Ge5SiN8 (Pm), -3.6% (001) biaxial strain by HSE06 hybrid DFT -> calculated electronic band gap 4.22 eV
ferroelectric LiTaO3 (R3c), -1% uniaxial strain along [11-20] by PBE0@PBE -> calculated electronic band gap 6.31 eV [experimental value: unstrained LiTaO3 (R3c): band gap 4.71 eV (UV absorption edge)]
YGe2SbTe5 (P3m1), under 1 GPa by DFT-LDA -> calculated electronic band gap 0.48 eV
FeZn3C4 (Immm), at 12 GPa by LAK -> calculated electronic band gap 0.00 eV
MgZnSe2 (P6_3mc), +1.2% (0001) biaxial strain by HSE06@PBE -> calculated electronic band gap 2.35 eV
Rb2AgSbCl6 (Fm-3m) by LDA (VWN) -> calculated electronic band gap 1.10 eV
AlB3N4 (Pmm2), at 2 GPa by GFN1-xTB (tight binding) -> calculated electronic band gap 0.97 eV
MgZnGe2O6 (R3), (0001) biaxial strain, ε∥ = +2%, ε⊥ = 0 by HSE06@PBE -> calculated electronic band gap 4.42 eV